| crystal | space group | case | measured | method | remark | result |
|---|---|---|---|---|---|---|
| SnF2 | P212121 | - | a = 4.989, b = 5.139, c = 8.478 Å (powder, diffraction, on the paper's own axes) | LDA | - | lattice parameter b 5.172 Å; unit-cell parameter c 7.970 Å |
| Zn<sub>2</sub>Ni<sub>2</sub>TiSiO<sub>8</sub> | #44 | - | - | rigid-ion Morse (force field) | - | V/N 10.0 Å³/atom |
| In<sub>3</sub>GaAl<sub>2</sub>N<sub>6</sub> | #156 | neutral In vacancy (site 3 of 3), 36-atom cell | - | PBEsol | doubtful: the moment doesn't fit the electron count, so bands are partly filled on this k-mesh | total magnetization of the cell 2.843 μ_B; maximum local spin moment 0.482 μ_B |
| MnMoN2 | P63/mmc | (11-20) surface, 4.2 Å film | - | r2SCAN | doubtful | work function φ 4.27 eV |
| TaMo | #65 | - | - | r2SCAN | - | density of electronic states g(E) within roughly 0.4 eV on either side of the Fermi level 0.705 states/eV per atom |
| GaAlO<sub>3</sub> | #161 | (11-20) surface, 7.4 Å film | - | PBE | - | valence band maximum below the vacuum level 7.04 eV |
| Zr2S3Te | P3m1 | under +3% of biaxial strain in the (0001) plane (on the ordered crystal's own axes) | - | r2SCAN | doubtful: the average over energy may be far from the value at the Fermi level itself, and can even change the other way | density of electronic states g(E) within roughly 0.4 eV on either side of the Fermi level 0.390 states/eV per atom |
| CuAu-I-type GaAs<sub>0.5</sub>Sb<sub>0.5</sub> | - | neutral Ga vacancy, 32-atom cell | - | r2SCAN | - | theoretical E<sub>LUMO</sub> − E<sub>HOMO</sub> 0.000 eV |